{"formula": "orthorhombic perovskite BaTiO3", "case": "+1.5% uniaxial strain along [010]", "xc": "r2SCAN0", "calculated E_g [eV]": 4.81, "measured": "unstrained BaTiO3 (P4mm): band gap = 3.25 eV"}
{"formula": "hexagonal GaN", "xc": "PBE0", "calculated E_g [eV]": 3.67, "measured": "band gap = 3.44 eV (2H, direct)"}
{"formula": "ordered Ga0.2Al0.8P0.2As0.8", "sg": "R3m, No. 160", "xc": "HSEsol", "calculated E_g [eV]": 1.88}
{"formula": "ordered K1.5Li0.5CrO4", "sg": "P-3m1, No. 164", "xc": "HSE06", "calculated E_g [eV]": 4.31}
{"formula": "NaMnBi", "sg": "P4/nmm, No. 129", "case": "-1.5% biaxial strain in the (110) plane", "xc": "r2SCAN", "calculated E_g [eV]": 0.77}
{"formula": "WTaNbC3", "sg": "P3m1, No. 156", "xc": "MS2", "calculated E_g [eV]": 0.00}
{"formula": "InBN2", "sg": "Aem2", "xc": "HSE06@PBE", "calculated E_g [eV]": 2.04}
{"formula": "ordered In0.5Al0.5P0.25Sb0.25As0.5", "sg": "C2, No. 5", "xc": "rSCAN", "calculated E_g [eV]": 0.96}
{"formula": "defect chalcopyrite ZnGa2Se4", "sg": "I-4, No. 82", "case": "+1.5% shear strain between [110] and [001]", "xc": "HSE06@PBE", "calculated E_g [eV]": 2.33, "measured": "unstrained ZnGa2Se4 (I-4): band gap = 2.47 eV (powder, 295 K, diffuse reflectance)"}
{"formula": "CuGaCr2Se6", "sg": "R3, No. 146", "case": "+1% uniaxial strain along [0001]", "xc": "PBE", "calculated E_g [eV]": 0.00}
{"formula": "10H-ZnS", "case": "+1.6% biaxial strain in the (10-10) plane, other dimensions held", "xc": "LDA", "calculated E_g [eV]": 1.75, "measured": "unstrained ZnS (phase not stated): band gap = 3.7 eV (bulk)"}
{"formula": "AlBiO3", "sg": "R-3", "xc": "r2SCAN+D4", "calculated E_g [eV]": 3.43}
{"formula": "TiO2(B)", "case": "-2% uniaxial strain along [010]", "xc": "PBE", "calculated E_g [eV]": 2.81, "measured": "TiO2 (TiO2 (B), C2/m): band gap = 3.0 eV (n-type)"}
{"formula": "Ga4P2AsSb", "sg": "Amm2", "xc": "HSE06", "calculated E_g [eV]": 0.90}
{"formula": "Al2S3", "sg": "R-3c, No. 167", "case": "-1.5% biaxial strain in the (0001) plane", "xc": "revPBE", "calculated E_g [eV]": 2.44, "measured": "unstrained Al2S3 (α, P61): band gap = 4.1 eV (300 K)"}
{"formula": "α-CsPbBr3", "xc": "HSE06+D3(BJ)", "calculated E_g [eV]": 2.40}
{"formula": "ordered Zr0.4Ti0.6N", "sg": "Immm, No. 71", "xc": "LDA", "calculated E_g [eV]": 0.00}
{"formula": "CrFeCuIn", "sg": "P4mm, No. 99", "case": "at 4 GPa", "xc": "PBE", "remark": "not the ground state", "calculated E_g [eV]": 0.00}
{"formula": "PtCu5Al6", "sg": "Pmmm, No. 47", "xc": "r2SCAN+SOC", "calculated E_g [eV]": 0.00}
{"formula": "Ti2SSe3", "case": "sheet", "xc": "MS2", "calculated E_g [eV]": 0.00}
{"formula": "cubic SrTiO3", "xc": "GLLB-SC", "calculated E_g [eV]": 3.83, "measured": "band gap = 3.2 eV (298 K)"}
{"formula": "Hf2NbTi3C6", "sg": "C2/m", "case": "-1.2% biaxial strain in the (001) plane", "xc": "WC", "calculated E_g [eV]": 0.00}
{"formula": "ordered InGa0.5Al0.5O3", "sg": "R3, No. 146", "case": "-3% uniaxial strain along [11-20]", "xc": "LDA", "calculated E_g [eV]": 2.13}
{"formula": "MnAuNiIn", "sg": "F-43m, No. 216", "xc": "PBE", "calculated E_g [eV]": 0.00}
{"formula": "CsRbSr2Cl6", "sg": "Amm2", "case": "-0.5% biaxial strain in the (001) plane", "xc": "r2SCAN", "calculated E_g [eV]": 6.01}
{"formula": "Mg2CdO3", "sg": "C2/m", "case": "+1.5% biaxial strain in the (100) plane", "xc": "HSE06@PBE", "calculated E_g [eV]": 3.39}
{"formula": "zinc-blende GaP", "sg": "F-43m, No. 216", "xc": "LDA", "calculated E_g [eV]": 1.36, "measured": "band gap = 2.24 eV (sphalerite, 298 K)"}
{"formula": "ordered Hf0.25Ti0.25Zr0.5S2", "sg": "C2/m, No. 12", "xc": "HSE06", "calculated E_g [eV]": 0.88}
{"formula": "MnCl2", "sg": "C2/m, No. 12", "case": "-1% biaxial strain in the (001) plane", "xc": "rev-vdW-DF2", "calculated E_g [eV]": 1.62}
{"formula": "La2SSe2", "sg": "P-6m2, No. 187", "xc": "r2SCAN", "calculated E_g [eV]": 1.54}
{"formula": "NaLaW2Se8", "sg": "I-4, No. 82", "xc": "PBEsol", "calculated E_g [eV]": 0.48}
{"formula": "Se", "sg": "P3121", "xc": "WC", "calculated E_g [eV]": 0.37, "measured": "band gap = 1.8 eV (hexagonal selenium, quoted experimental value)"}